{"formula": "Ruddlesden-Popper Ba2SnO4", "sg": "I4/mmm", "case": "+4.5% uniaxial strain along [100]", "xc": "MS1", "mean atomic volume [Å³/atom]": 17, "expt.": "unstrained Ba2SnO4 (I4/mmm): volume 16.17 Å³/atom (diffraction)"}
{"formula": "RbLiMgS2", "sg": "I-4m2", "xc": "CAM-B3LYP", "calculated lowest direct bandgap [eV]": 7.392}